Simulation summary

compound  symmetry  system  theory  Néel temperature by the force theorem [K]  experiment
K₂LiCrF₆ (potassium lithium chromium fluoride)  P4/mmm, tetragonal  transition: Néel  PBE force theorem, Monte Carlo  82  -
Rb2MnPdCl6  P4/mmm  transition: Néel  PBE force theorem, Monte Carlo  435  -
cubic perovskite TlMnCl₃  Pm-3m, cubic  transition: Néel  PBE force theorem, Monte Carlo  469  TlMnCl3 (phase not stated): Néel temperature 120 K (magnetometry)
MnS (manganese sulfide)  P6₃/mmc, hexagonal  transition: Néel  PBE force theorem, Monte Carlo  989  MnS (f.c.c., Fm-3m): Néel temperature 165 K (weighted mean of several measurement methods)
CaMnIrO₆ (calcium manganese iridium oxide)  P312, trigonal  transition: Néel  PBE force theorem, Monte Carlo  231  -
MnGa₄ intermetallic  Im-3m, cubic  transition: Néel  PBE force theorem, Monte Carlo  433  Néel temperature 393 K (by magnetic susceptibility, on several crystals glued together)
NiTcO₃ (nickel technetium oxide)  R32, rhombohedral  transition: Néel  PBE force theorem, Monte Carlo  668  -